DFT results

| compound | space group | system | theory | remark | result | experiment |
|---|---|---|---|---|---|---|
| beta-Si$_{3}$N$_{4}$ | - | - | GGA-PBE | - | density 3.134 g cm⁻³; average nearest-neighbour interatomic distance 1.744 angstrom; unit-cell edge length a 7.661 angstrom; c-axis lattice parameter 2.925 angstrom; ⟨d⟩ from the Si site to its 4 NNs 1.746 angstrom | density = 3200 kg/m³ (β), a = 7.59, c = 2.92 Å (β, powder, X-ray and electron diffraction) |
| Al4AsN3 | P-43m | - | GGA-PBE | - | density 3.505 g cm⁻³; average nearest-neighbour interatomic distance 2.026 angstrom; unit-cell edge length a 4.740 angstrom; ⟨d⟩ from the N site to its 4 NNs 1.992 angstrom | - |
| delta-TiN | - | under uniaxial strain of +1.5% in the [110] direction | GGA-PBEsol | - | density 5.479 g cm⁻³; average nearest-neighbour interatomic distance 2.099 angstrom; minimum distance from N to its nearest neighbors 2.099 angstrom; largest N–ligand distance in the first coordination shell 2.114 angstrom; mean transverse strain ε$_{trans}$ -0.347 % | unstrained TiN (face-centred cubic, Fm-3m): density = 5.43 g/cm³ |
| Heusler MnNi$_{2}$Ge | Fm$\bar{3}$m | under uniaxial strain of -3% in the [001] direction | GGA-PBEsol | - | density 8.722 g cm⁻³; average nearest-neighbour interatomic distance 2.475 angstrom; minimum distance from Ge to its nearest neighbors 2.475 angstrom; largest Ge–ligand distance in the first coordination shell 2.475 angstrom; mean transverse strain ε$_{trans}$ 1.500 % | - |
| Mn$_{2}$O$_{3}$ | Cmcm | - | GGA-PBEsol | - | density 4.924 g cm⁻³; average nearest-neighbour interatomic distance 1.897 angstrom; unit-cell edge length a 2.943 angstrom; cell length b 9.893 angstrom; c-axis lattice parameter 14.63 angstrom; closest interatomic contact involving manganese 1.779 angstrom | Mn2O3 (cubic, Ia-3): density = 4.81 g/cm³ |
| ordered MgTe$_{0.75}$S$_{0.25}$ | Cm | - | r²SCAN | - | density 3.477 g cm⁻³; average nearest-neighbour interatomic distance 2.628 angstrom; unit-cell edge length a 16.30 angstrom; cell length b 4.438 angstrom; c-axis lattice parameter 7.658 angstrom; lattice parameter β (conventional cell) 118.0 degrees | - |
| B2 RuZr | Pm$\bar{3}$m | - | GGA-PBEsol | - | density 9.456 g cm⁻³; average nearest-neighbour interatomic distance 2.799 angstrom; unit-cell edge length a 3.232 angstrom; ⟨d⟩ from the Zr site to its 8 NNs 2.799 angstrom | a = 3.25 Å (diffraction) |
| Fe$_{2}$PtMn | I4/mmm | - | GGA-PBEsol | not the ground state | density 11.76 g cm⁻³; average nearest-neighbour interatomic distance 2.534 angstrom; unit-cell edge length a 3.584 angstrom; c-axis lattice parameter 7.955 angstrom; ⟨d⟩ from the Mn site to its 12 NNs 2.629 angstrom | - |
| fcc YH$_{3}$ | - | (001) biaxial strain, ε = +2.4% | GGA-PBEsol | - | density 4.553 g cm⁻³; average nearest-neighbour interatomic distance 2.218 angstrom; minimum distance from H to its nearest neighbors 2.218 angstrom; largest H–ligand distance in the first coordination shell 2.218 angstrom; strain along the (001) plane normal -3.633 % | unstrained YH3 (hexagonal close-packed): density = 3.946 g/cm³ (X-ray density) |
| Sn$_{3}$ZnSeTe$_{3}$ | R3m | - | GGA-PBE | - | density 4.638 g cm⁻³; average nearest-neighbour interatomic distance 2.835 angstrom; unit-cell edge length a 4.286 angstrom; c-axis lattice parameter 59.64 angstrom; ⟨d⟩ from the Sn site to its 4 NNs 3.172 angstrom | - |
| Sn$_{2}$CTe$_{6}$ | C222 | - | GGA-PBEsol | - | density 4.468 g cm⁻³; average nearest-neighbour interatomic distance 2.471 angstrom; unit-cell edge length a 6.879 angstrom; cell length b 14.14 angstrom; c-axis lattice parameter 7.756 angstrom; average Te-site bond length (first coordination sphere) 2.504 angstrom | - |
| WRu | P4/mmm | - | GGA-PBEsol | - | density 16.27 g cm⁻³; average nearest-neighbour interatomic distance 2.726 angstrom; unit-cell edge length a 2.769 angstrom; c-axis lattice parameter 3.792 angstrom; ⟨d⟩ from the Ru site to its 8 NNs 2.726 angstrom | - |
| Ga$_{3}$AsBi$_{2}$ | P3m1 | - | GGA-PBEsol | - | density 6.796 g cm⁻³; average nearest-neighbour interatomic distance 2.594 angstrom; unit-cell edge length a 4.317 angstrom; c-axis lattice parameter 10.63 angstrom; ⟨d⟩ from the Bi site to its 4 NNs 2.701 angstrom | - |
| GaNbS$_{2}$Se$_{2}$ | P3m1 | - | PBE+D3(BJ) | - | density 5.457 g cm⁻³; average nearest-neighbour interatomic distance 2.497 angstrom; unit-cell edge length a 3.398 angstrom; c-axis lattice parameter 11.71 angstrom; ⟨d⟩ from the Ga site to its 6 NNs 2.535 angstrom | - |
| SrBaTi$_{2}$O$_{6}$ | Fm$\bar{3}$m | - | GGA-PBEsol | - | density 5.665 g cm⁻³; average nearest-neighbour interatomic distance 2.132 angstrom; unit-cell edge length a 7.876 angstrom; ⟨d⟩ from the Ba site to its 12 NNs 2.785 angstrom | - |
| BaCaTi2O6 | Fm-3m | - | GGA-PBE | - | density 4.918 g cm⁻³; average nearest-neighbour interatomic distance 2.147 angstrom; unit-cell edge length a 7.929 angstrom; ⟨d⟩ from the Ca site to its 12 NNs 2.803 angstrom | - |
| HfFe$_{2}$ | Fd$\bar{3}$m | opposite spins on successive (001) layers | GGA-PBEsol | - | density 12.29 g cm⁻³; average nearest-neighbour interatomic distance 2.534 angstrom | - |
| BiSb | Fm-3m | - | GGA-PBEsol | - | density 8.801 g cm⁻³; average nearest-neighbour interatomic distance 3.148 angstrom; unit-cell edge length a 6.296 angstrom; closest interatomic contact involving bismuth 3.148 angstrom | BiSb (R-3m): density = 8.392 g/cm³ (284.15 K, specific gravity of Bi-Sb alloy) |
| Sn$_{2}$SbTaO$_{6}$ | Amm2 | - | rev-vdW-DF2 | - | density 6.386 g cm⁻³; average nearest-neighbour interatomic distance 2.046 angstrom; unit-cell edge length a 6.382 angstrom; cell length b 3.832 angstrom; c-axis lattice parameter 13.53 angstrom; ⟨d⟩ from the Ta site to its 4 NNs 1.924 angstrom | - |
| Zn2C | Fm-3m | - | GGA-PBEsol | - | density 7.028 g cm⁻³; average nearest-neighbour interatomic distance 2.221 angstrom; unit-cell edge length a 5.129 angstrom; ⟨d⟩ from the Zn site to its 4 NNs 2.221 angstrom | - |
| SrIn$_{2}$SbP | P6$_{3}$mc | - | GGA-PBE | - | density 5.034 g cm⁻³; average nearest-neighbour interatomic distance 2.864 angstrom; unit-cell edge length a 4.384 angstrom; c-axis lattice parameter 18.63 angstrom; ⟨d⟩ from the Sr site to its 6 NNs 3.253 angstrom | - |
| SrCaNb$_{2}$O$_{6}$ | Imm2 | - | r²SCAN | - | density 5.333 g cm⁻³; average nearest-neighbour interatomic distance 2.117 angstrom; unit-cell edge length a 5.656 angstrom; cell length b 7.941 angstrom; c-axis lattice parameter 5.678 angstrom; ⟨d⟩ from the Nb site to its 6 NNs 2.028 angstrom | - |
| YLiOS | P3m1 | - | GGA-PBE | - | density 3.337 g cm⁻³; average nearest-neighbour interatomic distance 2.186 angstrom; unit-cell edge length a 3.920 angstrom; c-axis lattice parameter 5.380 angstrom; ⟨d⟩ from the S site to its 3 NNs 2.310 angstrom | - |
| Pt$_{3}$Co$_{2}$Ni | Cmmm | - | GGA-PBEsol | - | density 16.34 g cm⁻³; average nearest-neighbour interatomic distance 2.596 angstrom; unit-cell edge length a 3.765 angstrom; cell length b 11.33 angstrom; c-axis lattice parameter 3.627 angstrom; ⟨d⟩ from the Pt site to its 14 NNs 2.775 angstrom | - |
| MnB$_{2}$ | P6/mmm | - | GGA-PBEsol | not the ground state | density 5.779 g cm⁻³; average nearest-neighbour interatomic distance 1.890 angstrom; unit-cell edge length a 2.970 angstrom; c-axis lattice parameter 2.879 angstrom; ⟨d⟩ from the Mn site to its 12 NNs 2.239 angstrom | density = 5.344 g/cm³ (X-ray), a = 3.007, c = 3.037 Å (AlB2 type) |
| brucite-type H$_{2}$CoO$_{2}$ | - | - | rev-vdW-DF2 | - | density 4.000 g cm⁻³; average nearest-neighbour interatomic distance 1.202 angstrom; unit-cell edge length a 3.118 angstrom; c-axis lattice parameter 4.583 angstrom; ⟨d⟩ from the Co site to its 6 NNs 2.092 angstrom | density = 3.81 g/cm³ (β, C6 type), a = 3.17, c = 4.64 Å (CdI2 type (C6)) |
| Zn2SSe | R-3m | - | GGA-PBEsol | - | density 5.896 g cm⁻³; average nearest-neighbour interatomic distance 2.552 angstrom; unit-cell edge length a 3.623 angstrom; c-axis lattice parameter 35.93 angstrom; ⟨d⟩ from the Zn site to its 6 NNs 2.573 angstrom | - |
| spinel ZnIn$_{2}$S$_{4}$ | - | - | GGA-PBEsol | - | density 4.744 g cm⁻³; average nearest-neighbour interatomic distance 2.431 angstrom; unit-cell edge length a 10.58 angstrom; ⟨d⟩ from the Zn site to its 4 NNs 2.362 angstrom | density = 4.74 g/cm³ (spinel, prepared at 40 kbar and 670 K, quenched), a = 10.622 Å |
| InGaNSb | Pm | - | GGA-PBEsol | - | density 6.096 g cm⁻³; average nearest-neighbour interatomic distance 2.160 angstrom; unit-cell edge length a 6.122 angstrom; cell length b 3.286 angstrom; c-axis lattice parameter 8.753 angstrom; lattice parameter β (conventional cell) 97.72 degrees | - |
| CdMg$_{3}$SSe$_{3}$ | R3m | - | GGA-PBEsol | - | density 3.670 g cm⁻³; average nearest-neighbour interatomic distance 2.513 angstrom; unit-cell edge length a 8.346 angstrom; c-axis lattice parameter 10.22 angstrom; ⟨d⟩ from the Mg site to its 4 NNs 2.539 angstrom | - |
| CeBrCl$_{2}$ | Pm | - | GGA-PBEsol | - | density 4.578 g cm⁻³; average nearest-neighbour interatomic distance 2.909 angstrom; unit-cell edge length a 7.482 angstrom; cell length b 4.245 angstrom; c-axis lattice parameter 7.578 angstrom; lattice parameter β (conventional cell) 118.7 degrees | - |
| Cs$_{2}$LiLaI$_{6}$ | Fm$\bar{3}$m | - | r²SCAN | - | density 4.243 g cm⁻³; average nearest-neighbour interatomic distance 3.266 angstrom; unit-cell edge length a 12.24 angstrom; ⟨d⟩ from the I site to its 2 NNs 3.061 angstrom | Cs2LiLaI6 (elpasolite, Fm-3m): density = 4.3 g/cm³ (approximate value, Ce-doped) |